First-principles data

When LiO (#136) (+0.8% uniaxial strain along [100]) is calculated with HSE, the calculated bandgap energy is 5.53 eV. Experimentally, unstrained LiO (P63/mmc) has an optical gap of 3.0 eV (powder, 295 K, UV/Vis diffuse reflectance).
We ran GGA-PBEsol on Hg2MgSTe2 (Cm) and found that its minimum optical phonon frequency ω_min at the Γ point (imaginary modes negative) is 23.17 cm⁻¹.